When ordered CdS0.8Se0.2 [Cm] is calculated with vdW-DF3-opt2, the theoretical E_gap is 0.71 eV.

When AgZr6Sn [P-6m2] is calculated with MS-B86bl, the theoretical E_gap is 0.00 eV.

When ScZn2GaAl [Imm2] (on the lattice of LaZn2GaAl) is calculated with r2SCAN meta-GGA, the theoretical E_gap is 0.00 eV.

When Ga5PAs3Sb [R3m] is calculated with HSE06 hybrid DFT, the theoretical E_gap is 0.50 eV.

We ran r2SCAN+SOC on ordered Sr0.8Ba0.2S [I4/mmm] and found that its theoretical E_gap is 2.69 eV.

We ran vdW-DF2 on Na2PbSnCl6 [R3] and found that its theoretical E_gap is 3.32 eV.

We ran HISS on MgGa5 [R32] and found that its theoretical E_gap is 0.00 eV.

When MgBeZnSe3 [P3m1] (+3.6% shear strain between [1-100] and [0001]) is calculated with HSE06 hybrid DFT, the theoretical E_gap is 3.19 eV.

When Ca4LaB3O10 [Cm] (at 7.5 GPa) is calculated with HSE06 hybrid DFT, the theoretical E_gap is 6.41 eV.

We ran DD-RSH-CAM on Ca2SeH2 [I4/mmm] and found that its theoretical E_gap is 3.55 eV.

When CaAl2S4 [R-3m] (+1.5% shear strain between [1-100] and [0001]) is calculated with DD-PBE0, the theoretical E_gap is 3.29 eV. Experimentally, CaAl2S4 (Fddd) has an optical gap of 4.83 eV (at 13 K, by optical absorption, on a single crystal).

When Sc3Mn2Zn [P4/mmm] is calculated with PBEsol+SOC, the theoretical E_gap is 0.00 eV.

We ran DFT-LDA on CdHg2Zn2Se5 [R3m] (on the lattice of CdHg2Zn2S5) and found that its theoretical E_gap is 0.00 eV.

We ran r2SCAN meta-GGA on Ba2CN2BrI [Cm] and found that its theoretical E_gap is 4.29 eV.

We ran r2SCAN0 on SrSnSe2 [R-3m] and found that its theoretical E_gap is 2.39 eV.

We ran MS2 on beta-CoAl (+3% biaxial strain in the (111) plane) and found that its theoretical E_gap is 0.00 eV. Measurements on unstrained CoAl (Pm-3m) find a band gap of 0 eV (metallic, no gap).

We ran DFT (PBEsol) on Zr3W [Immm] (on the lattice of Ta3W) and found that its theoretical E_gap is 0.00 eV.

We ran HSE06 hybrid DFT on 1T-HfSe2 and found that its theoretical E_gap is 1.15 eV. Experiment gives HfSe2 (P-3m1) a band gap of 1.1 eV.

When FeSi-type RuSi [P213] (-1% biaxial strain in the (111) plane) is calculated with HSE06 hybrid DFT, the theoretical E_gap is 0.63 eV. Experiment gives unstrained RuSi (P213) a band gap of 0.26 eV (electrical transport).

We ran HSE06 hybrid DFT on Cu2Ge [Fm-3m] and found that its theoretical E_gap is 0.00 eV.

When Ti2MoCu6 [P6/mmm] is calculated with HSE06 hybrid DFT, the theoretical E_gap is 0.00 eV.

When In5NP4 [R3m] (+1.5% uniaxial strain along [0001]) is calculated with HSE06 hybrid DFT, the theoretical E_gap is 0.00 eV.

We ran HSEsol+SOC on InGa7Se6S2 [P3m1] (-2% uniaxial strain along [11-20]) and found that its theoretical E_gap is 1.84 eV.

When Cd2Zn2S3Se [P3m1] is calculated with HSE12, the theoretical E_gap is 2.17 eV.